crystal  symmetry  functional  formation energy [eV per atom]  lab value
AlB2-type B2Zr  -  HSEsol  -1.2  formation enthalpy = -324 kJ/mol (298 K)
LiInS2  Pna21  HSE06+D3  -1.1  -
wurtzite AlN  P63mc  r2SCANh  -1.7  formation enthalpy = -1.648 eV/atom (hexagonal, 298 K)
C15 ZrMo2  Fd-3m  DFT-PBE  -0.1  formation enthalpy = -17.4 kJ/mol (powder, high-temperature direct synthesis calorimetry)